{"compound": "gas-phase reaction CdF2 → CdF + F", "method": "a collision-limit estimate on r2SCAN-D4//PBE0-D3(BJ)", "remark": "not checked against measurements", "upper-limit estimate of log10(k∞ / s⁻¹) at T = 200 °C": -30.1, "upper-limit estimate of log10(k∞ / s⁻¹) at T = 300 °C": -21.9, "upper-limit estimate of log10(k∞ / s⁻¹) at T = 400 °C": -16.1}
{"compound": "isolated system of one neutral scandium atom and one neutral palladium atom", "system": "lowest electronic state found, the interaction energy over the bare nuclei's repulsion", "method": "scalar-relativistic r2SCAN", "remark": "not checked against measurements", "screening function φ(2 Å)": -0.000429}
{"compound": "extra B atom at an interstitial site in an Mo(110)/a-Al2O3/Mo(110) sandwich", "system": "1.6 Å from the electrode's outer plane at interface 1, 8.9×10¹³ per cm²", "method": "LAK", "remark": "one site in one model; includes a wider rearrangement of the stack; not checked against measurements", "formation energy at the electrode's Fermi level (against α-rhombohedral B) [eV]": 0.21}
{"compound": "nickel monoaluminide", "space_group": "Pm-3m", "expt.": "a = 2.88 Å", "method": "DFT (PBEsol)", "a [Å]": 2.864}
{"compound": "the second transition state in the aqueous cleavage of the Si-Cl bond of Si(OH)3-Cl by acid hydrolysis with H3O⁺", "system": "3 further explicit waters, etchant at 1 mol/L, associative path; at this point: Si-Cl breaks and H transfer", "method": "ωB97M-V/SMD//B3LYP-D4", "Wiberg bond index (WBI) for the Si-Cl bond to the departing group": 0.40, "intrinsic atomic orbital (IAO) charge on the Si center [e]": 1.84, "IAO charge on the leaving Cl [e]": -0.67}
{"compound": "Eu-doped, O-deficient tetragonal Hf0.5Zr0.5O2 (P42/nmc) with Eu on 18.8% of cation sites and compensating vacancies on 4.69% of O sites", "system": "stress-free, one quasi-random Hf13Zr13Eu6O61 cell", "method": "r2SCAN meta-GGA", "remark": "not checked against measurements; the tetragonal cell is distorted, and is tetragonal only on average; nearer to cubic than to tetragonal", "average ion-clamped dielectric constant ε∞": 4.74}
{"compound": "isolated system of one neutral iron atom and one neutral niobium atom", "system": "lowest electronic state found, the interaction energy over the bare nuclei's repulsion", "method": "scalar-relativistic r2SCAN", "remark": "not checked against measurements", "screening function φ(1.2 Å)": 0.00232, "screening function φ(1.3 Å)": 0.00129, "screening function φ(1.4 Å)": 0.000616, "screening function φ(1.5 Å)": 0.000193, "screening function φ(1.6 Å)": -5.23e-05, "screening function φ(1.8 Å)": -0.000256}
{"compound": "In2O3 in the amorphous phase", "system": "O atom (bonded to 3 In; 3.70 Å from the defect) at an O vacancy (charge 0; the missing O was bonded to 3 In; nearest metals In at 1.9 Å, In at 2.4 Å, In at 3.1 Å, In at 3.7 Å and In at 3.8 Å)", "method": "r2SCAN meta-GGA", "remark": "such values missed their lab check; a learned potential made the glass; the structure isn't a minimum in HSE06; it may ionize in a larger cell; includes a lasting rearrangement of the glass", "¹⁷O C_Q [MHz]": -4.64, "electric field gradient asymmetry parameter": 0.82}
{"compound": "bare (100)-oriented silicon surface with asymmetric dimers in a primitive (2×2) pattern", "system": "C atom (bonded to 2 C and O) of intact adsorbed hexafluoroacetylacetone (enol), coverage 0.85 per nm²", "method": "PBEsol ΔSCF on r2SCAN+rVV10 geometries", "remark": "its lab check passed, but had no case like this; less sure, as electrons probably drifted into a level that the hole pulls down", "C 1s BE (vs. E_vac of the adsorbate-free surface, one-point calibration to experiment) [eV]": 291.63}
{"compound": "α-germanium(II) telluride", "system": "fluorine interstitial", "method": "r2SCAN+rVV10", "QTAIM charge of the F atom with the defect in the +1 charge state [e]": -0.79, "QTAIM charge of the F atom with the defect in the -1 charge state [e]": -0.83}
{"compound": "ordered Hf0.5Zr0.5O2", "space_group": "Pc", "system": "yttrium replacing zirconium complexed with the hydrogen interstitial, polar orthorhombic phase, Hf and Zr in alternate (001) planes, charge 0, atom: Y with 7 O at 2.15 to 2.41 Å and 1 H at 2.42 Å, part of the defect", "method": "r2SCAN ΔSCF", "remark": "such values missed their lab check, which had only other elements", "Y 3d core-level binding energy shift relative to substitutional Y on the Hf site in charge state -1 [eV]": 0.24, "initial-state term of ΔEB(Y 3d) (reference: Y on the Hf site, defect charge -1) [eV]": 0.25, "final-state component of the Y 3d CLS (vs. Y_Hf with q = -1) [eV]": -0.01}
{"compound": "wurtzite gallium mononitride", "space_group": "P6_3mc", "system": "chromium replacing gallium, charge +1, spin 1, about C3v symmetry, nucleus: Ga with 4 N at 1.93 to 1.99 Å, 3.2 Å from the atom with the most spin, mean of 6 alike", "method": "r2SCAN on HSE06 geometries", "remark": "the isotropic part lacks core polarization; in a test radical the isotropic part was over 25% off the all-electron value", "⁶⁹Ga isotropic hyperfine coupling [MHz]": 31.7, "dipolar hyperfine coupling T(⁶⁹Ga) (A∥ = A_iso + 2T) [MHz]": 1.78}
{"compound": "zincblende zinc monoselenide", "space_group": "F-43m", "system": "sulfur replacing selenium", "method": "HSE06 hybrid DFT", "only thermodynamically stable charge state [e]": 0.00}
{"compound": "amorphous InGaZnO_x (In/Ga/Zn molar ratio 1/3/6)", "system": "O atom (bonded to 1 In and 2 Zn at 1.89 to 2.10 Å), defect-free, quenched sample 3", "method": "r2SCAN meta-GGA", "remark": "such values missed their lab check; a learned potential made the glass", "¹⁷O C_Q [MHz]": 2.45, "electric field gradient asymmetry parameter": 0.56}
{"compound": "gaseous As(CF3)", "system": "name: (trifluoromethyl)arsenic", "method": "binary-encounter-Bethe (BEB) theory on Hartree-Fock orbitals with an ωB97M-V threshold", "remark": "not checked against measurements", "kiz (Maxwellian, Te = 2 eV) [m³/s]": 2e-16, "kiz (Maxwellian, Te = 3 eV) [m³/s]": 1.5e-15, "kiz (Maxwellian, Te = 5 eV) [m³/s]": 8.8e-15, "kiz (Maxwellian, Te = 10 eV) [m³/s]": 4.5e-14}
{"compound": "gaseous BI2⁻", "system": "singlet, anion of: boron diiodide", "method": "ωB97X-D3(BJ)", "Hirshfeld partial charge on boron [e]": -0.27, "Hirshfeld net atomic charge on each iodine [e]": -0.36}
{"compound": "amorphous Si3N4 with surface densities of 4.3 NH2 and 4.3 NH per nm²", "system": "MoO2Cl2 adsorbed on a full inhibitor layer of butylamine (bound by BuNH2 → C4H11N*; 1.7 per nm²), less one molecule per cell,, 1.16 nm² cell", "method": "r2SCAN+rVV10", "remark": "not checked against measurements; one patch of a glass that a learned potential made; the slab has a lower form", "E_ads of the molecule (negative = bound) [eV]": -1.69}
{"compound": "reaction Rh(CH3CH(CH2)CH3)(CO)2* → Rh(CH3C(CH2)CH3)(CO)2* + H* on Al/Rh-terminated RhAl(110)", "method": "harmonic transition-state theory on rev-vdW-DF2", "remark": "this method missed its lab check on barriers; the barrier may be too low, as DFT didn't follow the whole path", "log10(k1/s⁻¹), forward step, T = 200 °C": 11.0, "log10(k1/s⁻¹), forward step, T = 300 °C": 11.4, "log10(k1/s⁻¹), forward step, T = 400 °C": 11.7, "log10 of the reverse rate constant in s⁻¹ at 300 °C, per site at unit coverages": 2.9}
{"compound": "amorphous SiO2 (4.1 OH/nm²)", "system": "etch step (*O)Si(OH)3 + H2O(g) → *OH + Si(OH)4(g) (H2O breaking the last Si-O back bond; once the site has reacted with 1 H2O), at a site where one Si atom starts bonded to O at 1.61, O at 1.62, O at 1.63, O at 1.64 Å, 1.45 nm² cell", "method": "ωB97M-V//r2SCAN+rVV10", "remark": "r2SCAN+rVV10 missed its lab check on barriers; a higher saddle may lie on the way; one patch of a glass that a learned potential made; one site of one small amorphous model; the surface is metastable, as it has a lower form", "reaction barrier with respect to the adsorbed reactant [eV]": 1.66, "relative energy of the transition state, with the separated reactants as zero [eV]": 0.96, "reverse barrier from the adsorbed products [eV]": 1.35, "overall activation energy with desorption included, taken as the largest climb from any state to a later one [eV]": 1.66}
{"compound": "gaseous GaH3(NCMe)", "system": "name: (acetonitrile)trihydridogallium", "method": "binary-encounter-Bethe (BEB) theory on Hartree-Fock orbitals with an ωB97M-V threshold", "remark": "not checked against measurements", "electron-impact total ionization cross section (TICS) at 70 eV [Å²]": 10.3, "electron-impact total ionization cross section (TICS) at 100 eV [Å²]": 10.0, "electron-impact total ionization cross section (TICS) at 200 eV [Å²]": 8.06, "electron-impact total ionization cross section (TICS) at 500 eV [Å²]": 4.91, "electron-impact total ionization cross section (TICS) at 1000 eV [Å²]": 3.07}
{"compound": "reaction Al(Me-amd)* → Al* + Me-amd* on Al/Co-terminated CoAl(110)", "system": "Me-amd: N,N'-dimethylacetamidinate", "method": "RPBE//rev-vdW-DF2", "remark": "this method puts whole depositions too far uphill", "reaction energy relative to isolated adsorbed species, without coadsorbate interactions [eV]": 1.37}
{"compound": "F interstitial defect in a low-density amorphous InGaZnO4 network (5.53 g cm⁻³)", "system": "at a site where it rests at charge -1 as a fluoride ion, with F bonded to Zn at 2.02 Å, In at 2.31 Å, Fermi level at the conduction band minimum, against ½F2", "method": "HSE06 hybrid DFT", "remark": "a learned potential made the glass; not checked against measurements; one site in one model", "formation energy in charge state -1 [eV]": -3.88}
{"compound": "Cu(111) (clean surface)", "system": "full inhibitor layer of acetylacetone (enol) (bound by Hacac → C5H7O2* + ½ H2), 1.48 nm² cell, 2.7 molecules per nm²", "method": "r2SCAN+rVV10", "remark": "this method missed its lab check on layers' densities and losses", "reaction energy per molecule, averaged over the layer [eV]": -0.71, "reaction energy for re-adsorption of the most weakly bound molecule [eV]": -0.62}
{"compound": "uncharged aqueous species [Cu(C2H3N3)(OH)]", "system": "linear, singlet, ligand bound by 1 ring N, protonated at ring N; ligand, in any protonation state: 1,2,4-triazole", "method": "ωB97M-V/SMD//B3LYP-D4 with no outer waters", "Wiberg index of the bond between copper and the ligand's endocyclic nitrogen": 0.27, "Wiberg bond order of the Cu–hydroxide bond": 0.30}